Experiment gives SrSi2 (P4332) a volume of 23.04 Å³/atom (diffraction).
Task: estimate the r²SCAN result for SrSi2 (strontium disilicide) (P6/mmm).
Answer: volume 23 Å3/atom

Task: estimate the r²SCAN result for Rb2Cd17 (R-3m).
Answer: volume 25 Å3/atom